GGA-PBE run on NaCaIn3P4 (space group P-43m) finished: formation energy = -0.34 eV per atom
SCAN run on ordered Sn0.5Ge0.5Se2, freestanding sheet (remark: doubtful: it includes the strain energy of another functional's geometry) finished: formation energy = -0.19 eV per atom
GGA-PBE run on HfZr2NbO8 (space group P-4m2) finished: formation energy = -3.14 eV per atom
MACE-MPA-0 (machine-learned potential) run on Ti3MoCN3 (space group Amm2) finished: formation energy = -1.24 eV per atom
GGA-PBEsol run on Co3NiSi4 (space group R3) finished: formation energy = -0.69 eV per atom
GGA-PBE run on ordered Hf0.8Zr0.2N (space group I4/mmm) finished: formation energy = -1.86 eV per atom
GGA-PBE run on La2Sb (space group I4/mmm) finished: formation energy = -0.91 eV per atom [lab value: formation enthalpy = -293.8 kJ/mol (300 K, direct-reaction isoperibol calorimetry)]
WC run on SbTaO4 (space group Pmn2_1) (remark: doubtful: it includes the strain energy of another functional's geometry) finished: formation energy = -2.07 eV per atom